Calculated properties

W3MoGeSi7 [I4mm] by PBE => a-axis lattice constant 4.583 angstrom, unit-cell edge length c 15.82 angstrom, ρ 9.159 g/cm³, ⟨d$_{NN}$⟩ 2.609 angstrom, shortest Si nearest-neighbour distance 2.585 angstrom, distance from Si to its farthest first-shell neighbor 2.705 angstrom
CsSnF3 [Pm-3m] by PBE+SOC => mean atomic volume 22.2 Å^3/atom; vs experimental value: CsSnF3 (P21/c): volume 22.72 Å³/atom (296 K, diffraction)
orthorhombic ScB$_{5}$P$_{6}$ [Amm2, no. 38], in the AlB$_{5}$P$_{6}$ lattice by PBE+D3(BJ) => ⟨d$_{NN}$⟩ 1.876 angstrom, average nearest-neighbor distance at the 3-coordinate Sc site 2.254 angstrom
Sr2TiMnO6 [Fm-3m], -2.4% biaxial strain in the (001) plane by LDA => magnetic moment per atom 0.30 Bohr magnetons per atom
NdNiO3 [Pm-3m] by PBEsol (remark: not the ground state) => magnetic moment per atom 0.00 Bohr magnetons per atom
hexagonal V$_{2}$Rh$_{3}$Pd$_{3}$ [P6$_{3}$/mmc, no. 194] by PBE => magnetic moment per atom 0.02 Bohr magnetons per atom
tetragonal Hf$_{2}$Ag [I4/mmm, no. 139], under biaxial strain of +3% in the (001) plane by AM05 (remark: doubtful: differences from other cells or methods may come from unequal k-meshes, smearings or other settings) => lowest optical phonon frequency at Γ (imaginary shown as negative) 112.8 1/cm
BaSr3Si4N8 [Cm], -1.5% biaxial strain in the (001) plane by HSE06@PBE => computed band-gap energy 4.07 eV
layered perovskite K$_{2}$MnF$_{4}$ by PBEsol => a-axis lattice constant 4.155 angstrom, unit-cell edge length c 13.13 angstrom, ρ 3.063 g/cm³, ⟨d$_{NN}$⟩ 2.221 angstrom; vs experimental value: a = 4.171, c = 13.259 Å (tetragonal), density 3 g/cm³ (K2NiF4 type, pycnometry)
tetragonal Ge$_{2}$CO$_{2}$ [I$\bar{4}$m2, no. 119] by PBE+D3(BJ) => bulk modulus B$_{0}$ 65 GPa
monoclinic Sr$_{2}$NbSnO$_{6}$ [C2/m, no. 12] by r2SCAN+rVV10 => DOS within ~0.2 eV of E$_{F}$ 0.170 states/eV per atom
orthorhombic CaMn$_{2}$O$_{3}$ [Cmmm, no. 65], in the SrMn$_{2}$O$_{3}$ lattice by PBE => DOS within ~0.2 eV of E$_{F}$ 0.383 states/eV per atom, degree of spin polarisation around E$_{F}$ -24.78 %, largest local magnetic moment (spin contribution) 3.516 μB
tetragonal TlKMnF$_{4}$ [I4mm, no. 107] by CHGNet 0.3.0+D3(BJ) (machine-learned potential) => VRH shear modulus G 13.41 GPa, Hill Young's modulus E$_{H}$ 36.48 GPa, elastic tensor component C$_{11}$ 80.61 GPa, elastic tensor component C$_{12}$ 28.02 GPa, elastic tensor component C$_{13}$ 25.63 GPa, elastic tensor component C$_{33}$ 71.45 GPa
hexagonal SrTiO$_{3}$ [P6$_{3}$/mmc, no. 194], under biaxial strain of +3.6% in the (0001) plane by CHGNet 0.3.0 (machine-learned potential) => E$_{strain}$ 24.37 meV per atom, mean in-plane stress σ$_{∥}$ (positive = tensile) 8.371 GPa
tetragonal PtNi$_{2}$ [I4/mmm, no. 139] by PBE => ρ 13.70 g/cm³, ⟨d$_{NN}$⟩ 2.529 angstrom, a-axis lattice constant 2.685 angstrom, unit-cell edge length c 10.51 angstrom, average nearest-neighbor distance at the 12-coordinate Ni site 2.600 angstrom
CuAu-ordered GaAlN2 [P-4m2], +1% biaxial strain in the (001) plane by SCAN => mean atomic volume 11.1 Å^3/atom
NaCl-type AlP by PET-OMAD-S (machine-learned potential) => mean atomic volume 15.9 Å^3/atom
orthorhombic Ba$_{2}$SrTi$_{3}$O$_{9}$ [Cmmm, no. 65], uniaxially strained by -1.2% along [010] by PBE => m$_{e}$* 0.60 m_e
rhombohedral LiBrF$_{6}$ [R$\bar{3}$, no. 148] by SevenNet-l3i5 (machine-learned potential) (remark: doubtful: it relaxed to a cell whose proportions differ from the given one's by over 8%; without LO-TO splitting) => ω$_{max}$(Γ) 594 1/cm
wolframite-type MgWO4 [P2/c], -1% biaxial strain in the (010) plane by HSE06@PBE => computed direct gap E$_{g}$,dir 5.189 eV; vs experimental value: unstrained MgWO4 (wolframite, monoclinic, P2/c): band gap 4.06 eV
L12 PdCu$_{3}$, under biaxial strain of -1% in the (001) plane by PBEsol (remark: doubtful) => mean carrier speed at the Fermi energy 6.972 10⁵ m/s
rhombohedral RbLaF$_{4}$ [R$\bar{3}$m, no. 166], under biaxial strain of -0.8% in the (0001) plane by LDA => lattice strain perpendicular to the (0001) planes 0.730 %
hexagonal WMoS$_{2}$Se$_{2}$ [P$\bar{6}$m2, no. 187], under biaxial strain of +0.5% in the (0001) plane by PBEsol+D3(BJ)-ATM => computed band-gap energy 0.65 eV; vs experimental value: WMoS2Se2 (alloy, P63/mmc): optical gap 1.74 eV (nanostructure, UV-Vis absorbance)
NiAs-type MoN [P63/mmc] by RPBE (remark: doubtful) => mean carrier speed at the Fermi energy 3.620 10⁵ m/s
C54 RuAl$_{2}$, uniaxially strained by -1% along [100] by LDA (remark: doubtful: the gap is so narrow that the bands may be crossed or inverted) => computed band-gap energy 0.02 eV; vs experimental value: unstrained RuAl2 (Fddd): band gap 0.3 eV (polycrystal, 95% dense, Arrhenius fit of resistivity above 500 K)
tetragonal Ba$_{2}$ZrTe$_{4}$ [I4/mmm, no. 139] by WC => mean atomic volume 37.7 Å^3/atom
Mg3SnO [Pm-3m] by r2SCAN+rVV10 => bulk modulus B$_{0}$ 80 GPa
MgZrO3 [Cm], -3.6% biaxial strain in the (001) plane by PBE => computed band-gap energy 2.80 eV
tetragonal Ba$_{2}$FeNbO$_{6}$ [P4/mmm, no. 123] by LDA => magnetic moment per atom 0.42 Bohr magnetons per atom
tetragonal Ruddlesden-Popper Sr$_{3}$Hf$_{2}$O$_{7}$ by PBE => m$_{e}$* 0.51 m_e
BaPbTi2O6 [P4/mmm], -1.5% biaxial strain in the (001) plane by PBEsol => mean atomic volume 12.1 Å^3/atom
cubic CsMnH$_{3}$ [Pm$\bar{3}$m, no. 221] by r2SCAN => computed band-gap energy 2.00 eV